First-principles data

| Compound | Space group | System | Functional | Remark | Result | measured |
|---|---|---|---|---|---|---|
| ScMg2TaO6 | Fm-3m | - | DFT-PBE | doubtful | reciprocal of the direction-averaged inverse hole effective mass 1.581 m_e | - |
| In3PSb2 | Cmcm | - | DFT-PBE | doubtful: the cells may differ in a second way, such as a distortion that only some of them made, so their differences needn't come from the stated change | average volume per atom 26.3 Å³ per atom | - |
| WMoSSe3 | P3m1 | biaxially strained by -1.5% in the (0001) plane | GFN1-xTB (tight binding) | - | reciprocal of the direction-averaged inverse hole effective mass 0.846 m_e; elastic strain energy 4.956 meV/atom; half-trace of the in-plane stress tensor (compression negative) -2.900 GPa | - |
| Ga2PAs | Pmn21 | - | DFT-PBEsol | - | incompressibility 77 GPa | - |
| Pb4Ti2Sb2O13 | Imm2 | biaxially strained by +1.5% in the (100) plane | DFT-PBE | - | elastic strain energy 4.097 meV/atom; half-trace of the in-plane stress tensor (compression negative) 3.281 GPa | - |
| ZrW2TiSi4 | Pmm2 | - | PET-OMat-S (machine-learned potential) | - | E_f -0.25 eV per atom | - |
| TiO2 | P3121 | ε = +1% along [0001], all other strain components zero | WC | - | elastic strain energy 0.688 meV/atom; uniaxial normal stress (compression negative) 1.149 GPa | - |
| Sc3InN4 | C2/m | C2/m ordering, 42% unlike pairs | DFT-PBEsol | - | E_f -1.72 eV per atom | - |
| RbLaAu4O8 | I-4 | biaxially strained by -3.6% in the (001) plane | MACE-MPA-0 (machine-learned potential) | - | elastic strain energy 17.12 meV/atom; half-trace of the in-plane stress tensor (compression negative) -5.246 GPa | - |
| WAsBr | - | two-dimensional crystal, in-plane strain: +0.5%, biaxial | SCAN | - | elastic strain energy 0.420 meV/atom; mean normal membrane stress (tension positive) 0.633 N/m | - |
| CsRbZrCl6 | F-43m | - | SevenNet-0 (machine-learned potential) | - | Hill shear modulus 3.00 GPa; aggregate Young's modulus Y (VRH) 8.12 GPa; single-crystal elastic constant C11 12.00 GPa; single-crystal elastic constant C12 7.64 GPa; single-crystal elastic constant C44 3.72 GPa; VRH Poisson's ratio 0.351 | - |
| ZrVN2 | R-3m | at 8 GPa | DFT-PBEsol | - | average volume per atom 9.9 Å³ per atom | - |
| ScInSe2Te | - | two-dimensional crystal | DFT-PBE | - | mean nearest-neighbour (NN) spacing 2.776 Å; vertical height h between the lowest and highest atoms 6.589 Å; cell length a 4.012 Å; mean In-site bond distance (CN = 6) 2.840 Å | - |
| wurtzite InN | P63mc | - | DFT-PBE | - | average volume per atom 16.1 Å³ per atom | volume 15.39 Å³/atom (diffraction) |
| ScP | P63mc | constrained to the InP lattice | DFT-HSE06 | - | calculated lowest direct bandgap 2.798 eV | unstrained ScP (Fm-3m): band gap 1.1 eV (p to d gap) |
| α-Ta2C | P-3m1 | - | DFT-r2SCAN | - | min. optical phonon freq. at Γ (imag. as negative) 123.8 1/cm | - |
| cubic perovskite SrTiO3 | - | biaxially strained by +2.4% in the (001) plane | PBE+U | - | elastic strain energy 14.18 meV/atom; half-trace of the in-plane stress tensor (compression negative) 7.244 GPa | - |
| fluorite-type SnO2 | Fm-3m | - | DFT-PBE | - | E_f -1.24 eV per atom | SnO2 (tetragonal, P42/mnm): formation enthalpy -2.006 eV/atom (298 K) |
| InGaSe2 | I222 | - | PET-OMat-S (machine-learned potential) | - | average volume per atom 26.7 Å³ per atom | - |
| W2Mo | Cmme | biaxially strained by +3.6% in the (001) plane, cell otherwise fixed | DFT-r2SCAN | - | density of states N(E) averaged over approximately E_F ± 0.2 eV 0.460 states/eV per atom; elastic strain energy 81.09 meV/atom; half-trace of the in-plane stress tensor (compression negative) 21.08 GPa | - |
| TiVO3 | R-3 | biaxially strained by -2% in the (0001) plane | DFT-PBE | not the ground state | cell length a 4.937 Å; c lattice constant 14.36 Å; crystal density 4.826 g cm⁻³; mean nearest-neighbour (NN) spacing 1.977 Å; shortest center-to-vertex distance in the Ti coordination polyhedron 1.967 Å; maximum distance from Ti to its first-shell neighbors 2.073 Å | - |
| LiMgCrF6 | P321 | - | PBE+U | - | cell length a 8.655 Å; c lattice constant 4.628 Å | - |
| Al3B3N4As2 | Amm2 | - | PBE+D3(BJ) | - | calculated electronic band gap 0.00 eV | - |
| NbSbO5 | Cc | -1.6% biaxial strain in the (001) plane | DFT-PBE | - | maximum distance from Sb to its first-shell neighbors 2.063 Å; lattice strain perpendicular to the (001) planes 1.200 % | - |